Within r2SCAN+D3(BJ), Mg2AsP7 [P1] (+1% biaxial strain in the (001) plane) is found to have a volume of 20 Å^3/atom.
Within hybrid DFT (HSE06), tetragonal Pd7Zn [No. 139] is found to have a volume of 15 Å^3/atom.
Within r2SCAN+rVV10, tetragonal BaAlIn3 [No. 107] is found to have a volume of 28 Å^3/atom.
hexagonal silica [No. 182] (+1.6% [0001] uniaxial strain) was studied in AM05, where its volume equals 15 Å^3/atom. In experiments on unstrained SiO2 (P3221), the volume is 12.57 Å³/atom (diffraction).
Within DFT (PBEsol), rhombohedral Ti4Pt3NiGe4 [No. 160] is found to have a volume of 17 Å^3/atom.
tetragonal HfRh2Co [No. 123] was studied in hybrid DFT (HSE06), where its volume equals 15 Å^3/atom.
Within vdW-DF3-opt2, Al3NPAs [Imm2] (-3% biaxial strain in the (001) plane) is found to have a volume of 17 Å^3/atom.
Eu2Rh4AsP3 [Amm2] was studied in PET-OMat-S (machine-learned potential), where its volume equals 17 Å^3/atom.
monoclinic calcium orthovanadate [No. 12] was studied in r2SCAN0, where its volume equals 13 Å^3/atom.
Within r2SCAN+rVV10, CoRhFeGa [Pmmm] is found to have a volume of 13 Å^3/atom.
monoclinic In3Ga3SSe5 [No. 8] was studied in r2SCAN+D3(BJ), where its volume equals 27 Å^3/atom.
hexagonal Sc2S [No. 186] was studied in hybrid DFT (HSE06), where its volume equals 21 Å^3/atom.
tetragonal TaPd2Pt [No. 123] was studied in HISS, where its volume equals 15 Å^3/atom.
Within DFT (r2SCAN), sulvanite-type copper tantalum telluride is found to have a volume of 26 Å^3/atom.
trigonal Ce2N2S [No. 164] was studied in hybrid DFT (HSE06), where its volume equals 17 Å^3/atom.
Within DFT (PBEsol), orthorhombic TaMoPt2 [No. 65] is found to have a volume of 15 Å^3/atom.
tetragonal indium arsenate [No. 82] was studied in DFT (PBEsol), where its volume equals 19 Å^3/atom.
Within DFT (r2SCAN), trigonal Ga3AlN3As [No. 156] is found to have a volume of 14 Å^3/atom.
Within DFT (r2SCAN), trigonal CaCu2S2 [No. 164] is found to have a volume of 17 Å^3/atom.
Within rev-vdW-DF2, tetragonal calcium carbide [No. 136] is found to have a volume of 17 Å^3/atom. Measurements on CaC2 (P-1) find a volume of 16.32 Å³/atom (diffraction).
hexagonal LuCuSn [No. 186] was studied in hybrid DFT (HSE06), where its volume equals 21 Å^3/atom.
Within hybrid DFT (HSE06), monoclinic Cs6Au2IBr3 [No. 5] is found to have a volume of 52 Å^3/atom.
tetragonal Ru2Cu [No. 139] was studied in vdW-DF-C09, where its volume equals 13 Å^3/atom.
ZrCoNiSi2 [I-4m2] was studied in hybrid DFT (HSE06), where its volume equals 14 Å^3/atom.